rev-vdW-DF2 predicts that trigonal lithium iodide (space group P-3m1) (uniaxially strained by +1% along [1-100], zero transverse strain) (remark: without LO-TO splitting) has an ω_max(Γ) of 291 1/cm. As measured, LiI (Fm-3m) has a highest zone-centre phonon of 144 cm⁻¹ (film, far-infrared transmission).
r²SCAN+D3(BJ) predicts that Nb2ZnCl6 (space group C2/m) (remark: without LO-TO splitting) has an ω_max(Γ) of 349 1/cm.